Compound & Space group & System & Functional & Result & measured \\
\hline
ordered PbI$_{0.5}$Br$_{2.5}$ & Pc & - & hybrid DFT (HSE06) & theoretical E$_g$ (direct) 2.78 eV & - \\
WS$_2$:Nb (17% WSe$_2$, [Nb] = 10^20.49 cm⁻³, growth temperature 1100 °C, anion share 0.9) & - & - & our DFT code (r²SCAN) & log₁₀ of the hole density in cm⁻³ 20.49; supersaturation Δμ -0.276 eV & - \\
ordered K$_{0.5}$Na$_{0.5}$N$_3$ & C2/m & (10-1) surface & r²SCAN+rVV10 & γ$_{surf}$ 0.35 J m⁻² & - \\
3-fold coordinated V$_O$ with a neighboring Y atom in HfO$_2$ for Δμ(O) = −1.5 eV & - & - & VASP (PBEsol, Makov-Payne) & optical ionization energy of the first trapped electron 2.32 eV; U value of the defect 0.713 eV; E$_B$ 0.765 eV & - \\
CsCu$_2$S$_2$ & I4/mmm & (001) surface & DFT (PBE) & γ$_{surf}$ 0.22 J m⁻² & - \\
thorium diantimonide (ThSb$_2$) & P4/nmm & (001) surface & DFT (PBE) & γ$_{surf}$ 0.55 J m⁻² & - \\
Ba$_{11}$Te$_9$F$_4$ & R-3m & - & r²SCAN+rVV10 & theoretical band gap 1.89 eV & - \\
sodium bismuthate(V) (NaBiO$_3$) & R3c & - & DFT (r2SCAN) & volume per atom 13.2 Å³/atom & NaBiO3 (R-3): volume = 14.31 Å³/atom (diffraction) \\
AcSBr & Pnma & (011) surface & r²SCAN+rVV10 & γ$_{surf}$ 0.63 J m⁻² & - \\
LiBi$_2$Te$_4$ & R-3m & (10-14) surface & DFT (r2SCAN) & γ$_{surf}$ 0.15 J m⁻² & - \\
ThNi & Pnma & - & r²SCAN+rVV10 & ρ 11.46 g/cc; decomposition energy ΔE$_d$ (compound minus competing phases) 5 meV atom⁻¹; atomization energy per atom 6.05 eV per atom; total DOS at the Fermi energy 0.77 per eV per atom & - \\
Ir$_3$Si & I4/mcm & - & DFT (r2SCAN) & ρ 18.31 g/cc; atomization energy per atom 6.91 eV per atom; total DOS at the Fermi energy 0.578 per eV per atom & density = 18.511 g/cm³ (X-ray) \\
CuCdI$_3$ & P-3m1 & (0001) surface & optB86b-vdW & γ$_{surf}$ 0.13 J m⁻² & - \\
CsRh$_2$BiSb & I4mm & - & DFT (PBE) & ρ 7.56 g/cc; decomposition energy ΔE$_d$ (compound minus competing phases) -4 meV atom⁻¹; atomization energy per atom 3.84 eV per atom; total DOS at the Fermi energy 0.36 per eV per atom & - \\
LaRh$_2$P$_2$ & P4/nmm & (100) surface & RPBE & C adsorption energy (RPBE) 2.71 eV; CH$_3$ adsorption energy (RPBE) 0.76 eV; RPBE adsorption energy of C relative to that of CH$_3$ 1.95 eV & - \\
Sn in Si(001) under Cl at Δμ = −0.55 eV & - & - & our DFT code (LDA) & surface energy (E$_{surf}$) 0.907 J m⁻²; mean value of the surface stress 0.486 N/m; distance in chemical potential to a phase boundary 0.47 eV; segregation energy E$_{seg}$ -0.0952 eV & - \\